crystal	symmetry	case	method	remark	bulk elastic modulus [GPa]	measured
trigonal CsGaPH	P3m1	-	PBEsol	-	38	-
cubic Y6Al2N	Fm-3m	-	SevenNet-l3i5 (machine-learned potential)	-	79	-
tetragonal Sr2AlTaO6	I4/m	-	HSE06	-	187	-
tetragonal W4Ag	I4/mmm	-	PBEsol	-	251	-
tetragonal Ga5P2As2Sb	I-4m2	-	PBEsol	-	71	-
cubic ScAgCuSi	F-43m	-	HSEsol	-	122	-
orthorhombic TaNbCr4C4N2	Imm2	-	MACE-MPA-0 (machine-learned potential)	-	278	-
zinc-blende CdTe	F-43m	at 1 GPa	r²SCAN	-	45	CdTe (F-43m) at ambient pressure: bulk modulus 42.4 GPa
tetragonal InGa2AlAs4	I-4	-	PBEsol	-	66	-
cubic MgPtTe	F-43m	-	PET-MAD-S 1.6 (machine-learned potential)	-	91	-
orthorhombic NiCu3	Pmmm	-	PET-OMAD-S (machine-learned potential)	-	166	-
VMo2Co9	P-3m1	-	SevenNet-l3i5 (machine-learned potential)	-	276	-
orthorhombic YHfNO2	I212121	-	PBEsol	-	195	-
orthorhombic ZrNb2WP4	Pmm2	-	PET-OMat-S (machine-learned potential)	-	172	-
Hf7Ir	I4/mmm	-	PET-OMat-S (machine-learned potential)	-	119	-
HfMoSe2Te2	P3m1	-	rVV10	-	35	-
orthorhombic Mn2ZnGaGe2	Cmcm	-	MACE-MPA-0 (machine-learned potential)	-	85	-
wurtzite BeS	-	-	PBEsol	-	97	BeS (F-43m): bulk modulus 105 GPa
Nb2SbAu9	P-3m1	-	MACE-MPA-0 (machine-learned potential)	doubtful: it relaxed to a cell whose proportions differ from the given one's by over 8%	131	-
tetragonal YScHf	I4mm	-	SevenNet-l3i5 (machine-learned potential)	-	68	-
Bi2Sn3Sb6	R3m	-	PBEsol	-	46	-
cubic TaCuCo4	F-43m	-	PBEsol	-	243	-
trigonal RuCuAl4	P3m1	-	PBEsol	-	116	-
tetragonal BaSrCa2Zn	P4/mmm	-	PBEsol	-	18	-